DFT results

compound; space group; system; functional; V/N [A^3/atom]; experiment
rhombohedral MgFeO₃; R3̄; -1% biaxial strain parallel to (0001); PBE; 9.6; -
tetragonal BiIn; P4/mmm; -; PBEsol; 28.6; BiIn (P4/nmm): volume 29.88 Å³/atom (diffraction)
monoclinic Hf₂TiVO₈; Pm; -; PBE; 18.6; -
ReMoO6; P4mm; +1% uniaxial strain along [100]; PET-OMat-S (machine-learned potential); 13.9; -
tetragonal HfZrO₄ (HZO); P4̄m2; -1% biaxial strain parallel to (001); WC; 10.9; -
cubic PbTiO₃ (lead titanate); Pm3̄m; at 20 GPa; SCAN; 11.2; PbTiO3 (P4mm) at ambient pressure: volume 12.68 Å³/atom (298 K, diffraction)
HfOsSi; P-62m; -; PET-OMAD-S (machine-learned potential); 15.4; -
cubic BaSrTi₂O₆ (BST50); Fm3̄m; +4.5% biaxial strain parallel to (001); rVV10; 13.6; -
monoclinic Ti₃PtSi₄; Pm; -; PET-OMat-S (machine-learned potential); 15.0; -
cubic Sc₂AuSn; F4̄3m; -; r2SCAN; 21.1; -
GaPO4; I-4; -; PBEsol; 15.0; GaPO4 (P3121): volume 12.74 Å³/atom (293 K, diffraction)
hexagonal Al₂SeS; P6̄m2; -; revPBE+D3(BJ); 22.2; -
cubic LaTiO3; Pm-3m; -; PBE; 12.4; volume 12.05 Å³/atom (diffraction)
monoclinic NbSnS₂Se₂; P2/m; -0.8% biaxial strain parallel to (100); LDA; 22.0; -
cubic Cu₂O (cuprous oxide); Pn3̄m; +0.8% biaxial strain parallel to (001); CHGNet 0.3.0 (machine-learned potential); 13.1; unstrained Cu2O (Pn-3m): volume 12.96 Å³/atom (diffraction)
ReO3-type tungsten trioxide; -; -; LDA; 13.3; WO3 (P21/c): volume 13.24 Å³/atom (diffraction)